DFT results

## InAs
revPBE results
G_iso: 24.7 GPa
polycrystalline elastic modulus E: 62.7 GPa
effective isotropic Poisson ratio: 0.267
elastic constant C11: 66.7 GPa
elastic constant C12: 33.8 GPa
elastic constant C13: 33.8 GPa
measured: shear modulus = 29.5 GPa (isotropic average of measured elastic constants), Young's modulus = 74 GPa, Poisson's ratio = 0.28 (polycrystal), C11 = 83.29 GPa (zinc blende, 300 K), C12 = 45 GPa

## c-BN
revPBE+D3 results
E_form: -1.2 eV atom⁻¹
measured: formation enthalpy = -266.9 kJ/mol, or -1.383 eV/atom (powder, 298.15 K, fluorine bomb calorimetry)

## ThO₂ (space group Fm-3m, cubic)
AM05 results
a-axis lattice constant: 5.566 angstrom
measured: a = 5.6 Å (fluorite, 298 K)

## monoclinic Fe₄Al₁₃
PBE+D3 results
longitudinal sound speed: 7.78 km/s
transverse sound speed cT: 4.56 km/s
Debye temperature θD: 624 K

## Li₃BO₃ (space group P2₁/c, monoclinic)
B3LYP results
calculated min. direct gap: 7.58 eV

## ZrSeS (space group P3m1)
DFT (PBEsol) results
atomic volume: 24 A^3/atom

## CsCl-type YAg
vdW-DF3-opt2 results
E_form: -0.4 eV atom⁻¹
measured: formation enthalpy = -53.6 kJ/mol

## Li₂GeO₃ (space group Cmc2₁, orthorhombic)
LAK results
atomic volume: 11 A^3/atom
measured: volume = 10.66 Å³/atom (diffraction)

## LiBH₄ (space group Pnma, orthorhombic)
optB86b-vdW results
a-axis lattice constant: 7.066 angstrom
unit-cell parameter b: 4.362 angstrom
unit-cell edge length c: 6.574 angstrom

## BaCoF₄ (space group Cmc2₁, orthorhombic)
HSEsol results
calculated min. direct gap: 4.88 eV

## inverse Heusler Fe2CoSi (space group F-43m)
PET-OMATPES (a learned potential that was trained on r2SCAN), at its own relaxed structure and not DFT's results
atomic volume: 11 A^3/atom

## NaYbP₂S₆ (space group P-1, triclinic)
DFT (PBEsol) results
net spin moment: 0.1 μ_B/atom

## ZrIrSn (space group P-62c, hexagonal)
PBE+D3 results
a-axis lattice constant: 7.334 angstrom
unit-cell edge length c: 7.294 angstrom
measured: a = 7.321, c = 7.322 Å (single crystal, single-crystal X-ray diffraction)

## delta-WC
r2SCAN meta-GGA results
longitudinal sound speed: 7.17 km/s
transverse sound speed cT: 4.37 km/s
Debye temperature θD: 655 K
measured: longitudinal speed of sound = 7.18 km/s (ceramic, 98.5% dense, sound velocity measurement), transverse speed of sound = 4.4 km/s (ceramic, 98.5% dense, sound velocity measurement), Debye temperature = 453 K

## BiPS₄ (space group Ibca, orthorhombic)
r2SCAN meta-GGA results
cohesive energy E_coh: 3.29 eV atom⁻¹

## rock-salt MnO (space group Fm-3m), on the r2SCAN+U structure
B3LYP results
calculated min. direct gap: 4.01 eV